Computed values

rev-vdW-DF2 run on MnS2 (space group Pnnm) (remark: not the ground state) finished: computed band gap = 0.00 eV; vs measured: MnS2 (Pa-3): band gap = 2.0 eV (approximate value quoted from Zhou et al.)
DFT (PBEsol) run on KRbY2Cd2As4 (space group Cm) finished: lattice constant a = 14.97 Å, lattice constant b = 4.127 Å, lattice constant c = 8.536 Å, density = 5.207 g/cm³, mean distance to the nearest neighbour = 2.865 Å, β of the conventional cell = 90.08 °
optB88-vdW run on BaB2ZrO6 (space group R-3) finished: mean electron effective mass = 1.35 m_e
DFT (PBE) run on Ti2N2O (space group I4/mmm) (remark: without LO-TO splitting) finished: highest zone-center phonon frequency = 744 cm-1
DFT (PBEsol) run on Sn2PO4Cl (space group Ama2), -0.8% equibiaxial strain in (001) (remark: doubtful) finished: mean electron effective mass = 0.39 m_e
WC run on Be3C2Ge (space group P63/mmc) finished: density of states within about 0.4 eV of the Fermi level = 0.180 states/eV per atom
PET-OMat-S (machine-learned potential) run on Li5HfP3 (space group C2/c) finished: lowest optical phonon at the zone centre (negative if imaginary) = 88.20 cm⁻¹
r2SCAN meta-GGA run on ordered Hf0.5Zr0.25Ti0.25O2 (space group C222), -0.8% [001] uniaxial strain finished: volume = 13.3 Å³/atom